DFT results

## Ag3 O3 P1 (R3c)
PBEsol results
average electron effective mass: 0.51 m0

## Hf1 O6 Ti2 (C2)
HSE06 results
calculated minimum direct band gap: 5.385 eV

## Cr1 P1 Se4, two-dimensional crystal, -2.4% biaxial strain in its plane
PBEsol results
E_vac − E_CBM: 4.98 eV

## Ge1 Sc2 Se1 Te3 (Imm2), -2.25% biaxial strain in the (100) plane, other dimensions held
BLYP results
calculated minimum direct band gap: 0.193 eV

## ordered MnZr0.5Ti0.5O3 (R3), +1.5% biaxial strain in the (0001) plane
revPBE results
remark: doubtful: it includes the strain energy of another functional's geometry
strain energy: -15.50 meV per atom

## AlN (F-43m), +1.6% biaxial strain in the (001) plane
r2SCAN results
remark: without LO-TO splitting
highest phonon wavenumber at q = 0 (without LO–TO splitting): 654 cm-1
measured: AlN (F-43m): highest zone-centre phonon 646 cm⁻¹ (film, infrared spectroscopic ellipsometry)

## Hf1 N3 Nb2 (P-3m1), at 5 GPa
r2SCAN results
atomic volume: 10.8 Å^3/atom

## Ge1 O7 Si1 Y2 (Cm), -1% uniaxial strain along [001]
PBEsol results
hole effective mass (harmonic mean over directions): 2.671 m0
strain energy: 0.504 meV per atom
uniaxial stress σ (positive in tension): -1.079 GPa

## ordered Mg0.5Zn0.5Al2S4 (F-43m), on the lattice of MgZnAl4Se8
PBEsol results
remark: without LO-TO splitting
highest phonon wavenumber at q = 0 (without LO–TO splitting): 354 cm-1

## Fe3 La1 Sn2 (P6/mmm), +1.6% biaxial strain in the (0001) plane, other dimensions held
PBE results
⟨d_NN⟩: 2.792 Å
d_min(Sn–first shell): 2.688 Å
largest Sn–ligand distance in the first coordination shell: 2.688 Å

## α-AgF2
rVV10 results
unit-cell edge length a: 5.283 Å
unit-cell parameter b: 5.690 Å
unit-cell parameter c: 5.682 Å
D_calc: 5.672 g/cc
⟨d_NN⟩: 2.128 Å
measured: a = 5.073, b = 5.529, c = 5.813 Å (diffraction, on the paper's own axes), density 5.942 g/cm³ (293 K)

## GeSi2O6 (C222), +1.6% biaxial strain in the (010) plane
PBE+D3(BJ) results
atomic volume: 14.9 Å^3/atom

## CuPt-ordered Ga0.5Al0.5As (R3m), -0.75% uniaxial strain along [0001]
PBE results
calculated band gap: 0.65 eV

## B1 F4 In1 Se1 (F-43m)
PBEsol results
unit-cell edge length a: 7.206 Å
D_calc: 4.980 g/cc
⟨d_NN⟩: 1.861 Å

## Ag2 Au1 Bi2 (Cmce), at 1 GPa
PBE results
density of states within about 0.2 eV of the Fermi energy: 0.422 states/eV per atom

## ordered BaHf0.5Zr0.5O3 (P4/mmm), at 3 GPa
GLLB-SC results
calculated minimum direct band gap: 6.495 eV